Simulation summary

compound & space group & case & theory & remark & result & experiment \\
\hline
ZnRuP₂ & R3m & ε_biax = +2.4% in the (0001) plane & AM05 & - & D(E) averaged from about 0.2 eV below to about 0.2 eV above E_F 0.821 states/eV per atom; average Fermi velocity 3.304 10⁵ m/s & - \\
chalcopyrite MgSiAs₂ & I4̄2d & - & SevenNet-l3i5 (machine-learned potential) & - & c44 28.77 GPa; Voigt-Reuss-Hill Poisson ratio ν_VRH 0.344; longitudinal wave velocity of the polycrystalline aggregate 4.940 km/s; v_t (polycrystal) 2.410 km/s; Θ_D (elastic) 279.1 K & - \\
ScBi₂FeO₆ & R3 & - & RPBE & - & calculated bandgap 1.1 eV & - \\
Hf₃ZrN₂ & Amm2 & [001] axis strained uniaxially by +1.2% & DFT (PBEsol) & - & a-axis length 3.226 Å; b-axis length 7.454 Å; c-axis lattice parameter 7.635 Å; ρ_calc 11.84 g/cm^3; mean nearest-neighbour distance 2.221 Å; minimum distance from Hf to its nearest neighbors 2.207 Å & - \\
GaAlN2 & P3m1 & - & RPBE & - & average volume per atom 12 A^3/atom & - \\
NbWCo₆ & P6̄m2 & ε_biax = -2.4% in the (0001) plane & r2SCAN+rVV10 & - & D(E) averaged from about 0.2 eV below to about 0.2 eV above E_F 0.877 states/eV per atom & - \\
Ta3TiC4 & Pm-3m & - & MACE-MPA-0 (machine-learned potential) & - & K_0 349 GPa & - \\
BaCaCr2O6 & P4/mmm & spins alternating (001) planes & DFT (PBE) & - & net magnetic moment μ 0.0 μB per atom & - \\
SrMgO₂ & P4/mmm & - & MACE-MPA-0 (machine-learned potential) & - & lowest Γ-point phonon frequency excluding acoustic modes (imaginary reported as negative) -226.1 cm⁻¹ & - \\
PbSb2O6-type SrSb2O6 & P-31m & - & DFT (PBE) & - & harmonic average of the effective mass of holes over crystal directions 3.696 mₑ & - \\
Mn₂Fe₃Pt₃ & Pmm2 & - & DFT (r2SCAN) & - & D(E) averaged from about 0.2 eV below to about 0.2 eV above E_F 0.685 states/eV per atom; spin polarization near E_F -49.34 %; maximum site-projected spin moment 3.572 Bohr magnetons & - \\
α-Ti & P63/mmc & - & GFN1-xTB (tight binding) & - & modulus of rigidity (Hill average) 55.90 GPa; Hill Young's modulus E_H 149.4 GPa; c11 242.6 GPa; c12 119.1 GPa; c13 106.2 GPa; c33 227.6 GPa & shear modulus 46 GPa (ultrasonic pulse-echo), Young's modulus 107 GPa (α (hcp), 298 K), C11 162 GPa (hexagonal, single crystal, 298 K), C12 92 GPa (α, hexagonal close-packed, single crystal, 298 K, adiabatic), C13 69 GPa (hcp alpha, single crystal, ultrasonic), C33 181 GPa (hcp) \\
MgZn2-type ScRu₂ & - & ε_biax = +0.75% in the (101̄0) plane & PET-OMat-S (machine-learned potential) & - & ΔE vs. the undeformed cell 1.227 meV/atom; average in-plane normal stress (+ tensile, − compressive) 1.564 GPa & - \\
In₆P₅As & P3m1 & - & PBE+D3 & - & average volume per atom 27 A^3/atom & - \\
rock-salt SrTe & Fm-3m & -1.5% biaxial strain in the (001) plane & SCAN & - & harmonic average of the effective mass of holes over crystal directions 0.371 mₑ; ΔE vs. the undeformed cell 5.362 meV/atom; average in-plane normal stress (+ tensile, − compressive) -1.551 GPa & - \\
TiCo6Ge3Si3 & P-6m2 & - & PET-OMat-S (machine-learned potential) & - & lowest Γ-point phonon frequency excluding acoustic modes (imaginary reported as negative) -71.11 cm⁻¹ & - \\
ZrPtS₄ & C2/m & +1.6% uniaxial deformation along [001], cell otherwise fixed & rVV10 & - & calculated bandgap 0.4 eV & - \\
A15 Mo₃Si & - & - & PW91 & - & K_0 250 GPa & - \\
Ti2Nb2CN3 & Pmmm & -0.5% uniaxial strain along [010] & DFT (PBEsol) & - & D(E) averaged from about 0.2 eV below to about 0.2 eV above E_F 0.399 states/eV per atom; ΔE vs. the undeformed cell 0.595 meV/atom; uniaxial stress σ (positive in tension) -3.291 GPa & - \\
NbMo₂ & P3̄m1 & - & DFT (PBE) & - & a-axis length 4.519 Å; c-axis lattice parameter 2.793 Å; ρ_calc 9.575 g/cm^3; mean nearest-neighbour distance 2.765 Å; minimum distance from Mo to its nearest neighbors 2.760 Å; distance from Mo to its farthest first-shell neighbor 2.793 Å & - \\
MgZnO₂ & P3m1 & ε_biax = +1.5% in the (0001) plane & rigid-ion Morse (force field) & - & ΔE vs. the undeformed cell 2.208 meV/atom; average in-plane normal stress (+ tensile, − compressive) 1.827 GPa & - \\
LaLuAl₂O₆ & R32 & - & DFT (PBEsol) & doubtful: it includes the strain energy of another functional's geometry & enthalpy of formation -3.3 eV atom⁻¹ & - \\
TaWN₂ & Pmm2 & ε_biax = +1% in the (010) plane & DFT (PBE) & without LO-TO splitting & highest-frequency Γ mode without LO–TO splitting 571 cm⁻¹ & - \\
LaBiSc₂O₆ & P3̄m1 & - & SevenNet-0 (machine-learned potential) & - & c44 63.86 GPa; Voigt-Reuss-Hill Poisson ratio ν_VRH 0.338; longitudinal wave velocity of the polycrystalline aggregate 6.015 km/s; v_t (polycrystal) 2.976 km/s; Θ_D (elastic) 402.0 K & - \\
Ga₂Al₂PAs₃ & Cm & [100] axis strained uniaxially by -1% & DFT (r2SCAN) & - & average volume per atom 22 A^3/atom & - \\
matlockite-type SrFCl & P4/nmm & +1.2% biaxial strain in the (001) plane & DFT (PBE) & - & average volume per atom 21 A^3/atom & unstrained SrFCl (P4/nmm): volume 19.74 Å³/atom (diffraction) \\
NaNiCrF6 & P42nm & - & DFT (r2SCAN) & - & net magnetic moment μ 0.6 μB per atom & - \\
Ca₄Co₄GeSi₂ & Cmcm & - & DFT (PBE) & - & maximum site-projected spin moment 1.140 Bohr magnetons & - \\
Bi2CuSn & C2/m & at 0.5 GPa & DFT (PBEsol) & - & D(E) averaged from about 0.2 eV below to about 0.2 eV above E_F 0.514 states/eV per atom; average Fermi velocity 9.792 10⁵ m/s & - \\
La₂YAlO₆ & P6̄m2 & same cell size and shape as La₂ScAlO₆ & DFT (PBE) & - & calculated bandgap 3.6 eV & - \\
AlAgCu₂ & P2/m & - & EAM (force field) & - & average volume per atom 15 A^3/atom & - \\
InI & - & isolated sheet & DFT (r2SCAN) & - & electron affinity 2.5 eV & - \\